Fe8Al (I4/mmm); PET-OMat-S (machine-learned potential); volume 11.6 Å³ per atom
Co2Si2U (Fmmm, no. 69), +3% (001) biaxial strain; MACE-MPA-0 (machine-learned potential); volume 15.0 Å³ per atom
Al3CoNi (P3m1, no. 156); rSCAN; volume 13.4 Å³ per atom
CaCdCl6In2 (R3, no. 146); PBEsol; volume 27.9 Å³ per atom
CdHgMgS3 (P3m1, no. 156); WC; volume 24.2 Å³ per atom
Mg2O3Sn (P2/m, no. 10); PBEsol; volume 12.1 Å³ per atom
chalcopyrite copper aluminum diselenide, -1% uniaxial deformation along [001]; PBEsol; volume 21.3 Å³ per atom; vs lab value: unstrained CuAlSe2 (I-42d): volume 21.54 Å³/atom (diffraction)
Ba2BiHgSb (Cmc2_1, no. 36), +0.75% (001) biaxial strain; SevenNet-l3i5 (machine-learned potential); volume 41.1 Å³ per atom
anti-K2NiF4-type Bi2Ca4O; r2SCAN; volume 26.6 Å³ per atom
Bi3Sb2Se (Immm, no. 71); SG4; volume 29.6 Å³ per atom
Al6Si5 (R-3c, no. 167), external pressure of 20 GPa; r2SCAN; volume 16.1 Å³ per atom
BiO2 (bismuth dioxide) (C2/c, no. 15), +1% (001) biaxial strain; r2SCAN; volume 14.4 Å³ per atom; vs lab value: unstrained BiO2 (C2/c): volume 13.98 Å³/atom (diffraction)
Sr4In3AuN4 (I4mm), +1.5% biaxial strain in the (001) plane; r2SCAN; volume 20.6 Å³ per atom
C2Mo2Zr (Immm, no. 71); PBEsol; volume 13.1 Å³ per atom
Ag3AuHg2O8 (P-1), -1% uniaxial strain along [100]; SevenNet-0 (machine-learned potential); volume 13.8 Å³ per atom
ScBiGa2O6 (P-3); r2SCAN; volume 12.1 Å³ per atom
Ge7Pb2Sn3 (Cm, no. 8); rev-vdW-DF2; volume 30.3 Å³ per atom
Al7As4PSb2 (R3m, no. 160); HSE06; volume 24.3 Å³ per atom
NiPdSn2O8 (Imm2); PBEsol; volume 10.9 Å³ per atom
AgScSe2 (P2_12_12_1, no. 19); SevenNet-l3i5+D3(BJ) (machine-learned potential); volume 21.8 Å³ per atom
Ag2B (P63/mmc); HSE06; volume 14.3 Å³ per atom
Sr4Te3 (R-3m, no. 166), -2.4% uniaxial deformation along [1-100]; MACE-MPA-0+D3(BJ) (machine-learned potential); volume 39.7 Å³ per atom
Au3Pd4V (Fmmm, no. 69); PBEsol; volume 15.2 Å³ per atom
NaCl3 (R-3m), +0.5% uniaxial strain along [1-100]; r2SCAN (remark: doubtful: the cells may differ in a second way, such as a distortion that only some of them made, so their differences needn't come from the stated change); volume 28.5 Å³ per atom